Relaxed structures from a DFT study of interstitial C in ZnS (F-43m)

They can include metastable forms and reference structures, such as a clean host or a free molecule. Learned potentials proposed many of the starting structures, and made any amorphous part.

A periodic cell (CS64Zn64, charge +2), relaxed in r2SCAN:
129
Lattice="-10.7802 0 10.7802 0 10.7802 10.7802 -10.7802 10.7802 0" pbc="T T T"
Zn -0.07 0.143 0.086
Zn -5.283 5.219 0.109
Zn -8.271 8.288 0.066
Zn -2.69 0.027 2.704
Zn -5.374 2.724 2.695
Zn -8.097 5.418 2.691
Zn -5.409 8.066 2.702
Zn -8.109 10.738 2.661
S -6.744 6.727 4.037
S -9.437 9.401 4.026
S -4.032 4.066 4.05
S -12.117 12.143 4.057
Zn -5.313 0.137 5.329
Zn -8.102 13.299 5.287
Zn -8.093 2.744 5.372
Zn -2.656 2.743 5.392
Zn -5.393 5.398 5.397
Zn -8.089 8.075 5.393
Zn -2.708 8.063 5.395
Zn -10.805 10.727 5.367
Zn -5.384 10.733 5.377
Zn -10.738 16.142 5.437
S -6.736 4.052 6.734
S -9.437 6.73 6.733
S -4.033 6.727 6.747
S -12.146 9.401 6.736
S -6.731 9.408 6.734
S -9.447 12.06 6.723
S -14.781 12.184 6.748
S -12.072 14.838 6.784
Zn -16.101 8.28 7.901
Zn -8.094 15.193 8.04
Zn -8.095 0.128 8.081
Zn -10.801 2.745 8.08
Zn -5.378 2.739 8.088
Zn -13.48 5.414 8.074
Zn -8.087 5.396 8.084
Zn -10.778 8.074 8.082
Zn -5.391 8.071 8.091
Zn -13.51 10.738 8.065
Zn -8.085 10.732 8.084
Zn -2.679 10.752 8.122
Zn -10.877 13.307 8.069
Zn -5.294 13.296 8.111
Zn -13.47 16.183 8.095
Zn -0.126 8.318 8.263
S -9.437 4.053 9.436
S -12.135 6.726 9.426
S -6.736 6.728 9.435
S -14.857 9.405 9.445
S -9.435 9.407 9.438
S -4.027 9.397 9.445
S -17.508 12.178 9.444
S -14.802 14.838 9.444
S -12.093 17.524 9.436
S -12.194 12.039 9.456
S -6.716 12.049 9.452
S -9.551 14.524 9.564
Zn -13.478 2.728 10.801
Zn -8.084 2.738 10.794
Zn -10.775 5.398 10.779
Zn -5.39 5.395 10.782
Zn -13.47 8.063 10.764
Zn -8.08 8.071 10.779
Zn -10.793 10.732 10.784
Zn -5.357 10.727 10.815
Zn -16.183 10.807 10.768
Zn -13.481 13.469 10.783
Zn -10.774 16.148 10.77
Zn -13.468 18.859 10.814
Zn -8.058 13.301 10.869
S -12.121 4.067 12.143
S -14.847 6.724 12.106
S -9.425 6.726 12.138
S -17.508 9.408 12.095
S -12.145 9.392 12.133
S -6.728 9.397 12.145
S -14.822 12.112 12.123
S -4.043 12.144 12.13
S -12.121 14.813 12.115
S -6.782 14.811 12.109
S -14.814 17.505 12.136
S -9.434 17.521 12.084
S -12.128 20.232 12.138
S -9.463 12.048 12.181
S -20.205 12.188 12.174
S -17.507 14.836 12.15
Zn -10.782 2.745 13.521
Zn -13.452 5.405 13.501
Zn -10.778 8.061 13.464
Zn -13.479 10.767 13.47
Zn -8.054 10.753 13.489
Zn -16.163 13.466 13.465
Zn -10.789 13.472 13.477
Zn -13.47 16.149 13.468
Zn -18.857 16.18 13.48
Zn -16.137 18.858 13.482
Zn -10.802 18.858 13.471
S -14.815 9.393 14.805
S -9.459 9.434 14.822
S -17.492 12.036 14.751
S -12.138 12.119 14.812
S -6.744 12.176 14.796
S -14.823 14.813 14.816
S -9.446 14.844 14.793
S -12.139 17.507 14.811
S -14.818 20.231 14.825
S -12.068 6.721 14.885
S -20.167 14.839 14.884
S -17.513 17.519 14.857
Zn -7.906 8.312 16.043
Zn -13.48 18.858 16.148
Zn -10.78 10.82 16.172
Zn -13.474 13.471 16.16
Zn -16.167 16.144 16.165
Zn -10.786 16.178 16.165
S -17.362 14.503 17.374
S -12.131 9.438 17.492
S -14.762 12.043 17.486
S -9.453 12.186 17.499
S -12.157 14.843 17.504
S -14.865 17.518 17.515
S -17.489 20.397 17.47
S -20.055 17.842 17.695
C -18.944 17.116 18.774
S -17.851 17.797 19.897
S -12.158 12.181 20.21
S -14.844 14.811 20.17
S -20.27 20.409 20.249

A periodic cell (CS64Zn64, charge +4), relaxed in r2SCAN:
129
Lattice="-10.7802 0 10.7802 0 10.7802 10.7802 -10.7802 10.7802 0" pbc="T T T"
Zn -2.69 2.687 0.004
Zn -0.121 0.112 0.106
Zn -8.289 8.287 0.209
Zn -5.068 5.064 0.319
Zn -2.689 0.004 2.683
Zn -0.007 2.681 2.682
Zn -8.086 5.407 2.745
Zn -10.792 8.088 2.718
Zn -5.412 8.086 2.747
Zn -8.094 10.788 2.719
S -4.045 4.043 4.043
S -9.426 9.42 4.036
S -12.132 12.125 4.049
S -6.739 6.734 4.059
Zn -5.053 0.324 5.051
Zn -0.327 5.052 5.052
Zn -8.088 2.748 5.406
Zn -2.697 2.695 5.389
Zn -10.769 5.392 5.391
Zn -5.394 5.393 5.398
Zn -13.394 8.089 5.373
Zn -8.09 8.085 5.408
Zn -2.749 8.082 5.404
Zn -10.769 10.767 5.373
Zn -5.397 10.765 5.392
Zn -8.09 13.39 5.375
S -6.739 4.052 6.74
S -9.432 6.728 6.735
S -4.056 6.735 6.741
S -12.108 9.427 6.737
S -6.734 9.425 6.735
S -9.429 12.101 6.737
S -14.818 12.127 6.772
S -12.131 14.814 6.769
Zn -10.794 2.726 8.084
Zn -5.405 2.743 8.083
Zn -13.399 5.374 8.091
Zn -8.088 5.402 8.088
Zn -2.746 5.399 8.082
Zn -15.728 8.115 8.12
Zn -10.751 8.079 8.08
Zn -5.408 8.083 8.088
Zn -8.084 10.742 8.082
Zn -13.397 10.79 8.075
Zn -2.733 10.789 8.086
Zn -10.795 13.392 8.072
Zn -5.379 13.394 8.088
Zn -8.12 15.725 8.123
Zn -8.292 0.209 8.288
Zn -0.216 8.288 8.286
S -9.427 4.034 9.424
S -12.108 6.732 9.431
S -6.736 6.728 9.431
S -9.435 9.427 9.436
S -4.042 9.421 9.424
S -17.498 12.133 9.438
S -6.739 12.102 9.43
S -14.82 14.814 9.433
S -12.141 17.493 9.437
S -14.742 9.51 9.514
S -12.129 12.124 9.453
S -9.518 14.736 9.511
Zn -8.083 8.076 10.747
Zn -8.092 2.718 10.787
Zn -10.769 5.371 10.77
Zn -5.395 5.389 10.765
Zn -13.398 8.072 10.793
Zn -2.726 8.088 10.787
Zn -16.175 10.828 10.828
Zn -10.772 10.768 10.773
Zn -5.376 10.768 10.77
Zn -8.078 13.394 10.789
Zn -13.481 13.479 10.784
Zn -10.83 16.173 10.826
S -12.134 4.045 12.13
S -9.433 6.733 12.107
S -14.822 6.774 12.131
S -17.499 9.438 12.138
S -12.131 9.447 12.13
S -6.741 9.426 12.103
S -20.205 12.141 12.143
S -14.815 12.14 12.14
S -9.454 12.127 12.129
S -4.052 12.131 12.13
S -17.503 14.809 12.115
S -12.145 14.813 12.139
S -6.779 14.815 12.128
S -14.816 17.495 12.114
S -9.44 17.495 12.136
S -12.151 20.197 12.145
Zn -8.094 5.37 13.392
Zn -10.796 8.07 13.397
Zn -5.379 8.086 13.388
Zn -8.078 10.79 13.393
Zn -13.479 5.394 13.472
Zn -13.482 10.785 13.478
Zn -16.169 13.478 13.476
Zn -10.789 13.481 13.477
Zn -5.397 13.479 13.474
Zn -13.481 16.166 13.476
S -9.518 9.51 14.742
S -12.134 6.765 14.818
S -14.821 9.431 14.818
S -17.502 12.114 14.811
S -12.146 12.142 14.812
S -6.779 12.131 14.813
S -20.173 14.808 14.815
S -14.829 14.823 14.822
S -9.436 14.817 14.816
S -17.484 17.476 14.76
S -12.119 17.497 14.811
S -14.816 20.162 14.812
Zn -8.12 8.12 15.728
Zn -10.832 10.829 16.173
Zn -13.483 13.48 16.163
Zn -16.155 16.153 16.151
S -12.144 9.438 17.495
S -14.82 12.116 17.497
S -9.443 12.135 17.495
S -17.484 14.76 17.478
S -12.122 14.813 17.498
S -14.763 17.478 17.478
S -19.85 17.749 17.758
S -17.755 19.843 17.757
C -18.469 18.462 18.471
S -17.754 17.744 19.852
S -12.154 12.147 20.194
S -14.823 14.815 20.171
S -20.32 20.313 20.315

A periodic cell (CS64Zn64, atomic moments summing to 1.2 μB), relaxed in r2SCAN with forces of up to 0.11 eV/Å left:
129
Lattice="-10.7802 0 10.7802 0 10.7802 10.7802 -10.7802 10.7802 0" pbc="T T T"
Zn -0.209 2.662 2.681
Zn -2.716 5.411 2.706
Zn -5.328 8.033 2.715
Zn -7.819 10.594 2.853
S -4.059 4.05 4.05
S -6.742 6.74 4.044
S -9.425 9.443 4.028
S -12.219 12.103 4.114
Zn -2.734 2.71 5.424
Zn -5.402 5.397 5.396
Zn -8.094 8.085 5.391
Zn -10.786 10.793 5.383
Zn -5.35 10.769 5.43
Zn -8.127 13.476 5.366
S -6.742 4.042 6.74
S -9.437 6.734 6.734
S -4.043 6.74 6.74
S -12.119 9.42 6.727
S -6.744 9.43 6.735
S -14.826 12.102 6.736
S -9.44 12.124 6.734
S -12.123 14.827 6.738
Zn -5.335 2.716 8.042
Zn -8.093 5.395 8.079
Zn -2.677 5.404 8.084
Zn -10.78 8.087 8.086
Zn -5.401 8.083 8.082
Zn -18.902 10.779 8.124
Zn -13.461 10.771 8.078
Zn -8.091 10.782 8.083
Zn -2.728 10.773 8.061
Zn -10.784 13.476 8.085
Zn -5.425 13.49 8.068
Zn -8.101 16.177 8.081
S -17.415 12.108 9.346
S -9.425 4.032 9.439
S -12.117 6.724 9.422
S -6.745 6.734 9.431
S -14.804 9.412 9.415
S -9.433 9.432 9.433
S -4.059 9.427 9.429
S -12.13 12.126 9.433
S -6.748 12.128 9.43
S -14.806 14.835 9.428
S -9.44 14.822 9.433
S -12.122 17.525 9.436
Zn -7.822 2.865 10.593
Zn -10.782 5.386 10.791
Zn -5.353 5.431 10.769
Zn -13.461 8.077 10.77
Zn -8.089 8.085 10.781
Zn -2.733 8.057 10.771
Zn -16.136 10.763 10.764
Zn -10.782 10.781 10.779
Zn -5.399 10.782 10.781
Zn -0.246 10.819 10.828
Zn -13.475 13.476 10.779
Zn -8.093 13.477 10.78
Zn -10.782 16.173 10.782
Zn -5.424 16.188 10.766
S -19.428 11.957 11.948
S -12.202 4.097 12.103
S -14.815 6.724 12.105
S -9.437 6.733 12.125
S -17.41 9.335 12.109
S -12.128 9.43 12.126
S -6.748 9.429 12.131
S -14.821 12.123 12.127
S -9.439 12.126 12.128
S -4.051 12.125 12.128
S -12.128 14.821 12.128
S -6.747 14.824 12.127
S -17.451 14.885 12.143
S -9.435 17.523 12.127
C -21.058 12.128 12.179
S -14.83 17.517 12.152
S -12.22 20.147 12.168
Zn -8.128 5.365 13.476
Zn -10.783 8.085 13.474
Zn -5.428 8.067 13.49
Zn -13.472 10.78 13.475
Zn -8.093 10.781 13.477
Zn -16.15 13.479 13.478
Zn -10.782 13.477 13.476
Zn -5.396 13.476 13.475
Zn -13.468 16.17 13.48
Zn -8.09 16.174 13.473
Zn -10.782 18.865 13.468
Zn -13.521 21.546 13.509
S -12.123 6.735 14.827
S -14.805 9.426 14.835
S -9.441 9.431 14.823
S -12.127 12.126 14.823
S -6.746 12.125 14.826
S -20.273 14.755 14.759
S -14.816 14.828 14.83
S -9.431 14.82 14.822
S -17.559 17.493 14.828
S -12.126 17.519 14.828
S -14.871 20.187 14.846
S -17.451 12.141 14.885
Zn -21.545 16.149 16.148
Zn -13.456 8.085 16.183
Zn -8.102 8.081 16.178
Zn -10.781 10.783 16.172
Zn -5.428 10.765 16.19
Zn -13.468 13.481 16.17
Zn -8.089 13.473 16.173
Zn -16.185 16.168 16.167
Zn -10.782 16.167 16.165
Zn -13.486 18.861 16.172
S -12.121 9.435 17.527
S -14.826 12.149 17.521
S -9.435 12.126 17.525
S -17.557 14.825 17.495
S -12.124 14.826 17.521
S -20.235 17.518 17.521
S -14.838 17.51 17.515
S -17.557 20.206 17.544
Zn -10.78 13.469 18.862
Zn -13.485 16.171 18.861
Zn -21.541 18.895 18.895
Zn -16.184 18.863 18.862
S -12.209 12.165 20.154
S -14.866 14.841 20.191
S -17.553 17.537 20.208
S -20.279 20.279 20.284
Zn -13.517 13.505 21.545
Zn -18.899 18.899 21.556

A periodic cell (CS64Zn64, charge -2), relaxed in r2SCAN:
129
Lattice="-10.7802 0 10.7802 0 10.7802 10.7802 -10.7802 10.7802 0" pbc="T T T"
Zn -5.387 5.351 0.041
Zn -2.781 2.77 0.057
Zn -0.41 0.417 0.398
Zn -2.744 5.423 2.745
Zn -5.455 8.113 2.689
Zn -5.481 2.729 2.774
Zn -0.056 2.77 2.778
Zn -2.985 0.162 2.984
S -9.458 9.445 3.993
S -4.092 4.067 4.096
S -6.765 6.736 4.058
S -12.189 12.205 4.132
Zn -5.44 5.418 5.444
Zn -0.04 5.356 5.39
Zn -8.12 8.114 5.362
Zn -10.8 10.778 5.354
Zn -2.768 2.731 5.485
Zn -2.688 8.113 5.457
S -9.456 6.755 6.725
S -12.145 9.443 6.728
S -6.739 9.428 6.736
S -9.436 12.108 6.722
S -6.777 4.043 6.777
S -4.056 6.738 6.769
S -14.888 12.129 6.799
S -12.153 14.819 6.776
Zn -10.782 2.726 8.086
Zn -8.1 5.437 8.095
Zn -10.797 8.101 8.074
Zn -5.369 8.113 8.116
Zn -13.502 10.771 8.097
Zn -8.083 10.78 8.082
Zn -10.777 13.464 8.084
Zn -13.495 16.167 8.137
Zn -16.259 13.448 8.162
S -9.447 4.085 9.446
S -12.143 6.749 9.436
S -14.854 9.419 9.431
S -9.437 9.43 9.437
S -12.136 12.117 9.437
S -6.727 12.113 9.436
S -9.414 14.795 9.41
S -12.088 17.457 9.366
S -6.728 6.752 9.454
S -4.005 9.448 9.455
S -17.62 12.082 9.45
S -14.86 14.8 9.451
S -10.515 20.028 10.538
Zn -13.165 19.032 10.713
Zn -8.09 2.727 10.782
Zn -10.801 5.408 10.797
Zn -13.51 8.087 10.785
Zn -8.077 8.098 10.795
Zn -16.241 10.769 10.78
Zn -10.788 10.776 10.789
Zn -5.364 10.783 10.8
Zn -13.487 13.475 10.791
Zn -8.088 13.468 10.778
Zn -16.12 16.216 10.823
Zn -10.764 16.179 10.764
S -9.439 6.748 12.143
S -17.577 9.377 12.069
S -12.135 9.418 12.136
S -6.734 9.444 12.146
S -14.831 12.096 12.12
S -9.436 12.117 12.137
S -17.502 14.843 12.128
S -12.121 14.806 12.122
S -9.343 17.438 12.078
S -14.741 17.584 12.075
S -12.169 4.088 12.17
S -14.853 6.745 12.151
S -4.134 12.204 12.189
S -20.23 12.277 12.225
S -6.77 14.813 12.155
S -12.512 20.385 12.494
Zn -10.68 19.063 13.091
Zn -18.892 10.756 13.403
Zn -13.442 16.23 13.45
Zn -16.111 18.862 13.443
Zn -10.786 8.088 13.51
Zn -13.489 10.767 13.491
Zn -8.1 10.772 13.506
Zn -16.159 13.474 13.464
Zn -10.79 13.474 13.488
Zn -18.857 16.175 13.481
Zn -8.13 16.157 13.502
S -12.062 17.593 14.723
S -14.832 9.408 14.834
S -17.511 12.098 14.782
S -12.118 12.095 14.835
S -20.201 14.835 14.845
S -14.787 14.821 14.786
S -17.475 17.509 14.791
S -12.151 6.746 14.854
S -9.432 9.419 14.857
S -6.799 12.129 14.891
S -9.45 14.798 14.864
S -14.983 20.215 14.983
Zn -18.85 13.438 16.141
Zn -16.14 16.154 16.141
Zn -10.827 16.223 16.112
Zn -13.432 18.858 16.096
Zn -16.167 10.784 16.166
Zn -10.779 10.769 16.246
Zn -13.464 13.475 16.159
Zn -18.82 18.836 16.169
Zn -8.164 13.443 16.265
Zn -16.32 21.55 16.32
S -20.139 17.378 17.403
S -14.782 12.098 17.512
S -17.47 14.76 17.467
S -12.127 14.845 17.5
S -14.784 17.512 17.469
S -12.067 9.374 17.582
S -9.446 12.074 17.629
S -17.617 20.183 17.618
Zn -16.145 13.439 18.847
Zn -18.821 16.11 18.819
Zn -21.23 18.822 18.845
Zn -16.165 18.836 18.816
Zn -13.405 10.754 18.891
Zn -13.481 16.175 18.854
Zn -19.155 21.273 19.171
S -17.392 17.372 20.133
C -20.056 19.807 20.07
S -12.23 12.279 20.225
S -14.843 14.832 20.198
Zn -18.828 18.811 21.229

A periodic cell (CS64Zn64, charge -1, atomic moments summing to 0.6 μB), relaxed in r2SCAN:
129
Lattice="-10.7802 0 10.7802 0 10.7802 10.7802 -10.7802 10.7802 0" pbc="T T T"
Zn -2.778 2.763 0.051
Zn -0.306 0.439 0.306
Zn -5.444 2.718 2.736
Zn -2.728 5.42 2.725
Zn -0.052 2.764 2.776
Zn -2.858 0.075 2.857
S -6.751 6.741 4.038
S -9.451 9.437 4.022
S -4.069 4.057 4.068
S -12.166 12.164 4.099
Zn -8.127 2.68 5.448
Zn -2.737 2.719 5.442
Zn -5.409 5.416 5.407
Zn -0.021 5.354 5.376
Zn -8.1 8.099 5.372
Zn -10.789 10.783 5.382
Zn -5.453 0.005 5.452
S -9.44 6.746 6.731
S -12.134 9.433 6.735
S -6.736 9.425 6.735
S -9.43 12.118 6.731
S -6.751 4.051 6.751
S -4.038 6.741 6.751
S -14.854 12.136 6.77
S -12.141 14.821 6.758
Zn -10.775 2.709 8.081
Zn -5.448 2.68 8.126
Zn -8.088 5.409 8.087
Zn -10.785 8.089 8.082
Zn -5.374 8.098 8.098
Zn -2.639 10.736 8.098
Zn -13.489 10.778 8.088
Zn -8.08 10.777 8.08
Zn -10.777 13.472 8.084
Zn -13.472 16.179 8.118
S -9.438 4.061 9.437
S -12.132 6.734 9.431
S -6.732 6.745 9.439
S -14.834 9.421 9.426
S -9.432 9.431 9.431
S -17.583 12.095 9.431
S -12.128 12.119 9.43
S -6.731 12.119 9.43
S -14.839 14.807 9.435
S -9.421 14.811 9.42
S -12.1 17.506 9.405
S -4.024 9.435 9.451
S -10.322 20.098 10.323
Zn -8.083 2.712 10.773
Zn -10.789 5.394 10.788
Zn -13.487 8.085 10.776
Zn -8.083 8.088 10.784
Zn -16.221 10.766 10.769
Zn -10.782 10.779 10.781
Zn -5.383 10.782 10.787
Zn -13.482 13.47 10.779
Zn -8.085 13.473 10.776
Zn -5.378 16.136 10.8
Zn -16.15 16.184 10.79
Zn -10.778 16.18 10.777
Zn -13.379 18.908 10.784
S -17.581 9.372 12.046
S -14.838 6.741 12.13
S -9.431 6.735 12.132
S -12.126 9.42 12.125
S -6.735 9.432 12.133
S -14.827 12.095 12.109
S -9.429 12.119 12.129
S -17.501 14.825 12.123
S -12.121 14.803 12.122
S -6.757 14.821 12.14
S -14.788 17.526 12.109
S -9.403 17.504 12.101
S -12.159 4.075 12.157
S -4.1 12.163 12.166
S -20.207 12.268 12.238
S -12.343 20.304 12.343
Zn -16.213 8.106 13.445
Zn -18.88 10.738 13.416
Zn -10.784 18.907 13.378
Zn -10.777 8.085 13.486
Zn -13.476 10.772 13.476
Zn -8.088 10.777 13.488
Zn -16.16 13.454 13.457
Zn -10.779 13.47 13.482
Zn -18.855 16.164 13.47
Zn -13.464 16.167 13.463
Zn -8.118 16.178 13.473
Zn -16.146 18.856 13.459
S -12.132 6.74 14.836
S -14.816 9.407 14.816
S -9.426 9.421 14.833
S -17.509 12.081 14.783
S -12.108 12.095 14.828
S -20.193 14.825 14.838
S -14.8 14.792 14.8
S -9.436 14.807 14.84
S -17.483 17.492 14.796
S -12.11 17.527 14.787
S -6.771 12.135 14.855
S -14.904 20.202 14.903
Zn -18.848 13.43 16.137
Zn -16.147 16.142 16.147
Zn -10.792 16.185 16.149
Zn -18.822 18.846 16.149
Zn -13.46 18.857 16.145
Zn -13.445 8.105 16.212
Zn -16.158 10.765 16.157
Zn -10.77 10.765 16.221
Zn -13.457 13.454 16.16
S -20.13 17.393 17.411
S -14.783 12.081 17.508
S -17.471 14.747 17.471
S -12.123 14.825 17.502
S -14.795 17.492 17.483
S -17.523 20.181 17.522
S -12.046 9.371 17.582
S -9.431 12.093 17.583
Zn -16.138 13.431 18.847
Zn -18.818 16.096 18.816
Zn -16.15 18.847 18.821
Zn -13.471 16.164 18.855
Zn -21.271 18.773 18.856
Zn -18.996 21.354 18.997
C -19.904 19.875 19.901
S -17.413 17.395 20.129
S -12.239 12.266 20.206
S -14.839 14.825 20.193
Zn -18.858 18.774 21.272

A periodic cell (CS64Zn64, charge +1, atomic moments summing to 0.6 μB), relaxed in r2SCAN:
129
Lattice="-10.7802 0 10.7802 0 10.7802 10.7802 -10.7802 10.7802 0" pbc="T T T"
Zn -0.242 2.666 2.697
Zn -2.706 5.398 2.705
Zn -5.338 8.033 2.705
Zn -7.744 10.47 2.999
S -4.047 4.039 4.042
S -6.739 6.734 4.044
S -9.447 9.418 4.056
S -12.202 12.066 4.087
Zn -2.72 2.701 5.407
Zn -5.387 5.392 5.39
Zn -8.084 8.06 5.412
Zn -10.791 10.783 5.424
Zn -8.131 13.481 5.382
Zn -5.307 10.746 5.453
S -6.738 4.042 6.733
S -9.45 6.741 6.732
S -4.036 6.736 6.734
S -12.135 9.417 6.739
S -6.737 9.426 6.738
S -14.82 12.102 6.727
S -9.437 12.121 6.742
S -12.123 14.812 6.729
Zn -5.339 2.706 8.029
Zn -8.079 5.426 8.045
Zn -10.786 8.09 8.094
Zn -5.384 8.084 8.08
Zn -13.471 10.775 8.088
Zn -8.085 10.779 8.089
Zn -2.697 10.764 8.08
Zn -10.783 13.476 8.089
Zn -5.421 13.481 8.076
Zn -13.455 16.174 8.071
Zn -8.097 16.171 8.082
S -9.436 4.064 9.407
S -12.129 6.729 9.428
S -6.737 6.74 9.424
S -14.821 9.422 9.428
S -9.433 9.429 9.432
S -4.046 9.43 9.432
S -17.457 12.106 9.371
S -12.128 12.123 9.43
S -6.744 12.123 9.432
S -14.802 14.822 9.417
S -9.436 14.819 9.433
S -12.12 17.516 9.431
Zn -7.718 3.023 10.442
Zn -5.305 5.462 10.738
Zn -10.78 5.414 10.788
Zn -13.468 8.086 10.777
Zn -8.086 8.089 10.779
Zn -2.699 8.077 10.763
Zn -16.129 10.783 10.781
Zn -10.779 10.782 10.78
Zn -5.399 10.778 10.78
Zn -0.153 10.797 10.819
Zn -13.463 13.478 10.775
Zn -8.091 13.474 10.78
Zn -2.75 13.482 10.751
Zn -10.783 16.165 10.778
Zn -5.419 16.176 10.773
Zn -8.128 18.865 10.774
S -12.181 4.068 12.081
S -14.813 6.718 12.11
S -9.433 6.737 12.126
S -17.46 9.374 12.109
S -12.125 9.428 12.124
S -6.744 9.427 12.127
C -20.907 12.095 12.145
S -14.809 12.126 12.128
S -9.436 12.125 12.128
S -4.052 12.121 12.127
S -12.129 14.822 12.128
S -6.743 14.819 12.128
S -17.422 14.908 12.129
S -14.805 17.537 12.143
S -9.436 17.509 12.13
S -12.176 20.173 12.162
S -19.354 12.39 12.353
Zn -8.13 5.374 13.48
Zn -10.781 8.088 13.476
Zn -5.427 8.068 13.481
Zn -2.76 10.739 13.486
Zn -13.459 10.776 13.476
Zn -8.091 10.78 13.474
Zn -16.12 13.48 13.476
Zn -10.781 13.474 13.472
Zn -5.396 13.473 13.474
Zn -13.467 16.17 13.477
Zn -8.085 16.164 13.475
Zn -10.789 18.837 13.468
S -12.119 6.727 14.819
S -14.8 9.417 14.823
S -9.435 9.429 14.823
S -12.127 12.127 14.824
S -6.743 12.125 14.822
S -20.277 14.759 14.766
S -14.815 14.83 14.834
S -9.434 14.82 14.82
S -17.551 17.49 14.822
S -12.131 17.515 14.833
S -14.869 20.182 14.843
S -17.43 12.132 14.904
Zn -13.452 8.075 16.175
Zn -8.099 8.078 16.172
Zn -10.781 10.778 16.164
Zn -5.424 10.769 16.179
Zn -13.464 13.48 16.171
Zn -8.086 13.476 16.162
Zn -21.551 16.155 16.158
Zn -16.185 16.169 16.172
Zn -10.784 16.162 16.163
Zn -13.492 18.858 16.175
S -12.117 9.431 17.522
S -14.803 12.144 17.54
S -9.434 12.127 17.512
S -17.548 14.816 17.5
S -12.126 14.827 17.523
S -20.228 17.516 17.522
S -14.84 17.512 17.521
S -17.548 20.206 17.535
Zn -10.782 13.465 18.842
Zn -8.128 10.773 18.866
Zn -13.487 16.171 18.864
Zn -21.549 18.884 18.886
Zn -16.185 18.864 18.867
S -12.163 12.153 20.187
S -14.86 14.835 20.195
S -17.546 17.529 20.215
S -20.255 20.272 20.276

A periodic cell (CS64Zn64, charge +3, atomic moments summing to 0.6 μB), relaxed in r2SCAN with forces of up to 0.12 eV/Å left:
129
Lattice="-10.7802 0 10.7802 0 10.7802 10.7802 -10.7802 10.7802 0" pbc="T T T"
Zn -0.065 0.065 0.062
Zn -8.194 8.196 0.089
Zn -5.064 5.069 0.279
Zn -5.38 2.69 2.691
Zn -8.08 5.408 2.723
Zn -10.773 8.079 2.695
Zn -5.405 8.085 2.722
Zn -8.079 10.774 2.695
S -4.032 4.035 4.041
S -6.724 6.726 4.046
S -9.415 9.414 4.027
S -12.12 12.121 4.037
Zn -5.07 0.265 5.07
Zn -0.259 5.08 5.076
Zn -8.079 2.72 5.404
Zn -5.385 5.388 5.39
Zn -13.383 8.07 5.366
Zn -8.078 8.08 5.392
Zn -2.714 8.077 5.401
Zn -10.758 10.76 5.362
Zn -8.068 13.384 5.366
Zn -13.465 13.466 5.386
S -6.724 4.038 6.728
S -9.416 6.716 6.722
S -4.037 6.725 6.728
S -12.096 9.418 6.726
S -6.715 9.416 6.722
S -9.419 12.097 6.727
S -14.811 12.113 6.762
S -12.108 14.811 6.755
Zn -10.767 2.696 8.077
Zn -5.401 2.718 8.082
Zn -13.382 5.369 8.069
Zn -8.077 5.386 8.078
Zn -2.713 5.4 8.078
Zn -15.782 8.088 8.096
Zn -10.739 8.068 8.067
Zn -5.385 8.078 8.078
Zn -8.065 10.743 8.067
Zn -13.395 10.777 8.07
Zn -2.695 10.768 8.078
Zn -10.772 13.398 8.072
Zn -5.363 13.386 8.071
Zn -8.082 15.786 8.101
Zn -8.188 0.087 8.181
Zn -0.089 8.19 8.182
S -9.415 4.026 9.419
S -12.095 6.726 9.422
S -6.717 6.716 9.416
S -9.412 9.414 9.424
S -4.027 9.414 9.419
S -17.497 12.117 9.419
S -12.116 12.117 9.44
S -6.724 12.095 9.422
S -14.802 14.804 9.412
S -12.119 17.495 9.42
S -14.743 9.483 9.484
S -9.478 14.742 9.484
Zn -8.061 8.063 10.746
Zn -8.078 2.692 10.768
Zn -10.757 5.364 10.763
Zn -13.393 8.076 10.778
Zn -2.691 8.079 10.768
Zn -16.17 10.806 10.801
Zn -10.755 10.758 10.759
Zn -5.363 10.758 10.762
Zn -8.068 13.396 10.781
Zn -13.471 13.473 10.776
Zn -16.152 16.153 10.752
Zn -10.801 16.172 10.8
S -12.124 4.038 12.125
S -9.418 6.726 12.101
S -14.804 6.763 12.122
S -17.497 9.426 12.12
S -12.114 9.44 12.124
S -6.726 9.416 12.101
S -20.194 12.128 12.128
S -14.803 12.123 12.122
S -9.437 12.115 12.124
S -4.038 12.124 12.123
S -17.488 14.793 12.097
S -12.123 14.805 12.121
S -6.757 14.806 12.123
S -14.793 17.486 12.097
S -9.424 17.497 12.121
S -12.131 20.194 12.13
Zn -8.066 5.364 13.381
Zn -10.774 8.07 13.401
Zn -5.362 8.066 13.382
Zn -8.068 10.775 13.401
Zn -21.55 13.452 13.449
Zn -13.45 21.554 13.448
Zn -13.469 5.383 13.47
Zn -13.471 10.781 13.473
Zn -16.153 13.463 13.463
Zn -10.78 13.473 13.472
Zn -13.462 16.154 13.464
S -9.488 9.487 14.746
S -17.466 17.465 14.747
S -12.109 6.749 14.812
S -14.799 9.411 14.806
S -17.486 12.099 14.799
S -12.126 12.127 14.809
S -6.759 12.115 14.811
S -20.148 14.797 14.795
S -14.813 14.812 14.807
S -9.412 14.801 14.804
S -12.1 17.487 14.799
S -14.795 20.145 14.792
Zn -8.09 8.095 15.768
Zn -16.146 16.147 16.143
Zn -16.151 10.753 16.153
Zn -10.81 10.811 16.171
Zn -13.471 13.471 16.154
Zn -10.752 16.153 16.153
S -12.122 9.425 17.493
S -14.795 12.097 17.489
S -9.425 12.12 17.493
S -17.467 14.748 17.467
S -12.098 14.794 17.488
S -14.749 17.466 17.466
S -19.892 17.748 17.74
S -17.744 19.891 17.735
C -18.453 18.455 18.441
S -17.753 17.753 19.882
S -12.128 12.128 20.188
S -14.794 14.796 20.156
S -20.285 20.284 20.277
Zn -13.445 13.449 21.55
